calcite-type GaBO3 by HSE06@PBE → calculated E_gap 6.0 eV
NaCuS (P4/nmm), (001) biaxial strain, ε = +2% by PBEsol → calculated E_gap 0.3 eV
MgZnO2 (P3m1) by PBE0@PBE → calculated E_gap 4.2 eV; vs observed: Mg0.5Zn0.5O (alloy): band gap = 4.5 eV (film)
cubic BAs (F-43m), +3.38% shear deformation between [001] and [110] by GW (G0W0@PBE) → calculated E_gap 1.6 eV; vs observed: unstrained BAs (cubic (zinc blende), F-43m): band gap = 1.82 eV (single crystal, 300 K, UV-visible absorption)